CsHF [C2/m, no. 12], [100] axis strained by +1.5%, remaining dimensions unchanged by r²SCAN (remark: without LO-TO splitting) → highest zone-center phonon 4233 cm⁻¹
CdCN2 [R-3m], +1.6% biaxial strain in the (11-20) plane by HSE → lattice constant c 14.76 Å, density 4.648 g/cm³, mean distance to the nearest neighbour 1.518 Å, shortest distance from N to its first shell of neighbours 1.228 Å, longest distance from N to its first shell of neighbours 1.228 Å, strain normal to the (11-20) plane -1.719 %; vs expt.: unstrained CdCN2 (R-3m): a = 3.532, c = 14.555 Å (diffraction)
Tl4CdP4S [R3m, no. 160], at 1.5 gigapascals by SevenNet-l3i5 (machine-learned potential) → lowest optical phonon at the zone centre (negative if imaginary) 25.28 cm⁻¹
weberite-type TaLa3O7, [100] axis strained by +1%, remaining dimensions unchanged by HSE → calculated band gap 5.04 eV; vs expt.: unstrained TaLa3O7 (orthorhombic weberite, Cmcm): band gap = 4.6 eV
Cs3Br2I [P-3m1, no. 164], lattice fixed to that of Cs3Cl2I by HSEsol → calculated band gap 4.92 eV
Ge3S2Se [P4/mmm, no. 123] by revTPSS (remark: doubtful: it includes the strain energy of another functional's geometry) → formation energy -0.23 eV per atom
TaSeS [P2/m, no. 10], lattice fixed to that of PtSeS by GGA-PBEsol → density of states within about 0.4 eV of the Fermi level 0.622 states/eV per atom
ZrTiAg [I4mm] by HSE (remark: without LO-TO splitting) → highest zone-center phonon 259 cm⁻¹